Simulation summary

1. Rh2Bi (space group Fm-3m): DFT-LDA cell volume per atom 18.8 Å^3/atom
2. SmLa (space group R-3m): DFT (PBE) cell volume per atom 37.1 Å^3/atom
3. MgZnO2 (space group Cm), +2% uniaxial strain along [100]: DFT (PBE) cell volume per atom 12.4 Å^3/atom
4. cubic barium zirconium oxide, -1.2% biaxial strain parallel to (110): DFT (PBE) cell volume per atom 14.9 Å^3/atom [measured: unstrained BaZrO3 (Pm-3m): volume 14.73 Å³/atom (diffraction)]
5. MnPd (space group Pm-3m): DFT-LDA (remark: not the ground state) cell volume per atom 13.9 Å^3/atom [measured: volume 15.63 Å³/atom (diffraction)]
6. MnPd2Sb (space group P4/mmm), ferromagnetic order: DFT (PBE) cell volume per atom 16.9 Å^3/atom [measured: MnPd2Sb (Fm-3m): volume 16.57 Å³/atom (diffraction)]
7. BaPbSn2Se6 (space group P4/mmm): PET-OMat-S (machine-learned potential) cell volume per atom 30.2 Å^3/atom
8. CsRb5Au2Ge8 (space group Pmm2), -2.4% biaxial strain parallel to (001): DFT (PBEsol) cell volume per atom 31.3 Å^3/atom
9. SnHfO4 (space group Cmmm): WC cell volume per atom 12.5 Å^3/atom
10. W2TiMoSe8 (space group Pmm2), pressure: 1.5 GPa: GFN1-xTB (tight binding) cell volume per atom 18.4 Å^3/atom
11. Hf2ZrSiO8 (space group I-4m2): MACE-MPA-0 (machine-learned potential) cell volume per atom 12.3 Å^3/atom
12. W2Mo2S3Se5 (space group P3m1), at 6 GPa: GFN1-xTB (tight binding) cell volume per atom 16.9 Å^3/atom
13. Ru3NiSi8 (space group Cmmm): PW91 cell volume per atom 15.0 Å^3/atom
14. Hf7ZrC8 (space group C2/m): DFT (PBE) cell volume per atom 12.7 Å^3/atom
15. HgZn2S3 (space group P63mc): DFT (PBE) cell volume per atom 22.3 Å^3/atom
16. corundum-type Ti2O3 (space group R-3c), +0.5% uniaxial strain along [0001]: MACE-MPA-0 (machine-learned potential) cell volume per atom 10.6 Å^3/atom [measured: unstrained Ti2O3 (R-3c): volume 10.44 Å³/atom (diffraction)]
17. VMn3O8 (space group Pmmm), +1.5% biaxial strain parallel to (010): DFT (PBE) (remark: doubtful) cell volume per atom 9.8 Å^3/atom
18. Ga4N (space group P-43m): MACE-MPA-0 (machine-learned potential) cell volume per atom 16.2 Å^3/atom
19. Mo2STe3 (space group P3m1), +1% biaxial strain parallel to (0001): rev-vdW-DF2 cell volume per atom 23.6 Å^3/atom
20. tetragonal platinous sulfide, +3% biaxial strain parallel to (100): DFT-LDA cell volume per atom 18.4 Å^3/atom [measured: unstrained PtS (P42/mmc): volume 18.36 Å³/atom (diffraction)]
21. Ga3PAsSb (space group Cm): PET-MAD-S 1.6+D3(BJ) (machine-learned potential) cell volume per atom 23.3 Å^3/atom
22. cesium calcium tribromide (CsCaBr3) (space group P63/mmc): r2SCAN meta-GGA cell volume per atom 38.0 Å^3/atom
23. CaSrTi2O6 (space group P4/mmm): DFT (PBE) cell volume per atom 12.0 Å^3/atom
24. La2YTaO7 (space group Cmmm), pressure: 2.5 GPa: DFT (PBEsol) cell volume per atom 14.2 Å^3/atom